{"formula": "Cd2Au3AsO6", "sg": "C2/m", "xc": "PBEsol", "density of states N(E) averaged over approximately EF ± 0.4 eV [states/eV per atom]": 0.184}
{"formula": "Co3Si", "sg": "Pm-3m", "case": "collinear AFM, moments changing sign from one (111) plane to the next", "xc": "MS1", "density of states N(E) averaged over approximately EF ± 0.4 eV [states/eV per atom]": 0.445, "highest spin magnetic moment among all atomic sites [Bohr magnetons]": 0.851, "ΔE vs. the FM-initialized calculation [meV per Co atom]": -77.73}
{"formula": "Sn2CoAu4S7", "sg": "C2", "xc": "mBEEF", "remark": "not the ground state", "highest spin magnetic moment among all atomic sites [Bohr magnetons]": 2.419}
{"formula": "CoAgAu5", "sg": "R3m", "case": "spins alternating (0001) planes", "xc": "r2SCAN", "magnetic moment per atom [μB per atom]": 0.00}
{"formula": "Ta3Ti2Si4", "sg": "P21/c", "xc": "r2SCAN", "cell volume per atom [Å^3/atom]": 15.6}
{"formula": "Sc5Sb", "sg": "Cmmm", "xc": "PBEsol", "formation enthalpy [eV atom⁻¹]": -0.35}
{"formula": "Pd2NpGe2", "sg": "I4/mmm", "xc": "BEEF-vdW", "magnetic moment per atom [μB per atom]": 0.83}
{"formula": "AlCd3ScO6", "sg": "R3m", "xc": "PBEsol", "electron effective mass [m_e]": 0.24}
{"formula": "AlMn", "sg": "P4/mmm", "case": "+2.4% biaxial strain in the (001) plane, other dimensions held", "xc": "WC", "remark": "not the ground state", "magnetic moment per atom [μB per atom]": 0.00}
{"formula": "TiCaCl6", "sg": "R-3", "xc": "WC", "calculated energy gap [eV]": 2.17}
{"formula": "Ni7Ge2Si2", "sg": "P3m1", "xc": "SevenNet-l3i5 (machine-learned potential)", "cell volume per atom [Å^3/atom]": 12.0}
{"formula": "VNbCu2O6", "sg": "R3", "case": "-3% [0001] uniaxial strain", "xc": "mBJ", "remark": "doubtful", "orientationally averaged effective hole mass (harmonic average) [m_e]": 4.227}
{"formula": "Sn2Mg2CsAs3", "sg": "Pmmm", "xc": "r2SCAN", "formation enthalpy [eV atom⁻¹]": -0.36}
{"formula": "Ga4Pb4GeS12", "sg": "P-421c", "case": "+3.6% equibiaxial strain in (001), other strain components zero", "xc": "r2SCAN", "energy relative to the unstrained structure [meV/atom]": 13.24, "mean biaxial stress (tension positive) [GPa]": 2.177}
{"formula": "Au5Co", "sg": "P4/mmm", "case": "+0.75% (001) biaxial strain", "xc": "EAM (force field)", "energy relative to the unstrained structure [meV/atom]": 0.456, "mean biaxial stress (tension positive) [GPa]": 0.595}
{"formula": "CoPb2TeO6", "sg": "R-3", "case": "+1.2% [0001] uniaxial strain", "experiment": "CoPb2TeO6 (P21/c): ordered moment = 2.43 μB (for Co, at 5 K, by neutron diffraction, on a powder)", "xc": "HSE06", "highest spin magnetic moment among all atomic sites [Bohr magnetons]": 2.749, "energy relative to the unstrained structure [meV/atom]": 0.899, "σ_uniaxial (tensile > 0) [GPa]": 1.984}